First-principles data

With r²SCAN, we obtain for V<sub>4</sub>Co<sub>5</sub>Bi<sub>5</sub> [I-4] a mean electron effective mass of 1.36 m_e. Calculations on Co<sub>3</sub>CuAl<sub>3</sub> [R3m] (uniaxial [0001] strain of +3%) with PBEsol (remark: doubtful) yield a lattice constant a of 2.637 Å, a lattice constant c of 43.56 Å, a density of 6.103 g/cm³, a mean distance to the nearest neighbour of 2.487 Å, a shortest distance from Co to its first shell of neighbours of 2.415 Å and a longest distance from Co to its first shell of neighbours of 2.637 Å. With PET-MAD-S 1.6 (machine-learned potential), we obtain for CaAg<sub>4</sub>P<sub>2</sub> [R-3m] a shear modulus (Hill average) of 24.17 GPa, a Young's modulus (Hill average) of 64.93 GPa, an elastic constant C11 of 129.5 GPa, an elastic constant C12 of 67.29 GPa, an elastic constant C13 of 36.27 GPa and an elastic constant C33 of 97.81 GPa. Calculations on Al<sub>6</sub>Se<sub>5</sub>S [P3m1] (biaxially strained by -1.5% in the (0001) plane) with PBEsol+D3 yield a mean electron effective mass of 0.53 m_e. Calculations on Pb2FeSbO6 [Fm-3m] with LDA+U (remark: not the ground state) yield a net magnetic moment of 0.50 μB/atom. Calculations on LiGaMn2O6 [R3] (spins alternating (0001) planes) with WC (remark: doubtful: it includes the strain energy of another functional's geometry) yield an energy relative to the ferromagnetic start of -8.08 meV per Mn atom. Calculations on Mg<sub>3</sub>Al<sub>2</sub>O<sub>6</sub> [R3m] with TPSSh yield a calculated smallest direct gap of 4.807 eV. With r²SCAN, we obtain for Pb4SnS3Se2 [I4/mmm] (at 1 GPa) a lattice constant a of 4.243 Å, a lattice constant c of 29.95 Å, a density of 7.400 g/cm³ and a mean distance to the nearest neighbour of 2.949 Å. With PET-OMAD-S (machine-learned potential), we obtain for KAlSe<sub>2</sub> [I-42d] a volume of 28.2 Å³/atom. Calculations on Cs2TeCl4Br2 [I4/mmm] with PBEsol yield a mean electron effective mass of 0.52 m_e. Calculations on SrMgZnF<sub>6</sub> [P312] (biaxially strained by +1% in the (0001) plane) with HSE06 yield a lattice constant a of 5.359 Å, a lattice constant c of 5.146 Å, a density of 3.779 g/cm³, a mean distance to the nearest neighbour of 2.054 Å, a shortest distance from Mg to its first shell of neighbours of 1.997 Å and a longest distance from Mg to its first shell of neighbours of 1.997 Å. With MACE-MPA-0 (machine-learned potential), we obtain for Pd5Cu [P4/mmm] a bulk modulus of 140 GPa. With BEEF-vdW, we obtain for CdHfF<sub>6</sub> [P3] a hole mass (harmonic mean over directions) of 2.772 m_e. With RS-DDH, we obtain for AgZnF3 [Pm-3m] a calculated band gap of 5.12 eV. With PBEsol, we obtain for Na<sub>2</sub>MgGeS<sub>4</sub> [I-42m] a bulk modulus of 35 GPa. Calculations on CdHgSSe [P3m1] with PBEsol yield a formation energy of -0.37 eV/atom. Calculations on MnNi<sub>6</sub>Hg [P-6m2] with PET-OMat-S (machine-learned potential) yield a bulk modulus of 160 GPa. With PBEsol, we obtain for Sn<sub>2</sub>PbBi<sub>2</sub> [I4/mmm] (in the unit cell of Sn<sub>2</sub>HgBi<sub>2</sub>) (remark: doubtful) a density of states within about 0.2 eV of the Fermi level of 0.612 states/eV per atom. Calculations on WMoRuCu [Pmm2] with OFR2 yield a density of states within about 0.2 eV of the Fermi level of 0.740 states/eV per atom and a mean Fermi velocity of 3.992 10⁵ m/s. With r²SCAN+D3(BJ), we obtain for H<sub>8</sub>TiN<sub>2</sub>F<sub>6</sub> [P-3m1] (pressurized to 2 GPa) a median energy of the optical transitions of 12.39 eV. Calculations on K3Ba6SbAs2O3 [C2/m] with r²SCAN yield a formation energy of -1.70 eV/atom. Calculations on Co<sub>4</sub>Pt<sub>3</sub>Mn<sub>2</sub> [C2/m] (biaxially strained by -1.2% in the (001) plane) with r²SCAN yield a density of states within about 0.2 eV of the Fermi level of 0.605 states/eV per atom, a spin polarisation near the Fermi level of -47.98 % and a largest spin moment on one atom of 3.814 μB. Calculations on SnS<sub>2</sub> [R-3m] (biaxially strained by +0.5% in the (10-10) plane) with r²SCAN+D3(BJ) yield a strain normal to the (10-10) plane of -0.169 %. Calculations on RbCuMnTe<sub>2</sub> [I-4m2] (uniaxial [001] strain of -2.4%) with r²SCAN yield a volume of 28.9 Å³/atom. With SevenNet-0 (machine-learned potential), we obtain for Ti2Nb6C4AsP3 [Cm] a volume of 13.7 Å³/atom. With HSE06, we obtain for TaNb<sub>2</sub>MoC<sub>4</sub> [Cm] (shear strain of +3.6% between the [100] and [010] directions) a density of states within about 0.2 eV of the Fermi level of 0.192 states/eV per atom, an energy relative to the unstrained cell of 12.11 meV/atom and a shear stress of 9.853 GPa. Calculations on U<sub>3</sub>O<sub>8</sub> [Cmmm] (biaxially strained by +2.25% in the (010) plane) with r²SCAN yield a volume of 15.8 Å³/atom. When unstrained U3O8 (C222) is measured, the volume is 15.08 Å³/atom (diffraction). With r²SCAN+D3(BJ), we obtain for PtTe2 [Pa-3] a formation energy of -0.28 eV/atom. In the lab, PtTe2 (P-3m1) shows a formation enthalpy of -81 kJ/mol (powder, 298.15 K, calorimetry). Calculations on UAsTe [P4/nmm] (biaxially strained by +1.5% in the (001) plane) with PBEsol yield a volume of 24.1 Å³/atom. Experiment gives unstrained UAsTe (P4/nmm) a volume of 25.36 Å³/atom (diffraction). Calculations on MnCd<sub>2</sub> [P4/mmm] with r²SCAN (remark: not the ground state) yield an elastic constant C12 of 7.65 GPa, an elastic constant C13 of 37.13 GPa, an elastic constant C33 of 132.3 GPa, an elastic constant C44 of 39.00 GPa, a largest spin moment on one atom of 3.885 μB and a Poisson's ratio (Hill average) of 0.285. Calculations on MgZn<sub>6</sub>S<sub>6</sub>Se [R3m] (biaxially strained by -2% in the (0001) plane) with PBEsol yield a hole mass (harmonic mean over directions) of 0.408 m_e, an energy relative to the unstrained cell of 7.858 meV/atom and a mean in-plane stress, positive in tension of -3.040 GPa. With MGGAC, we obtain for MoCo [Pm-3m] (in the unit cell of TiCo) a calculated band gap of 0.00 eV.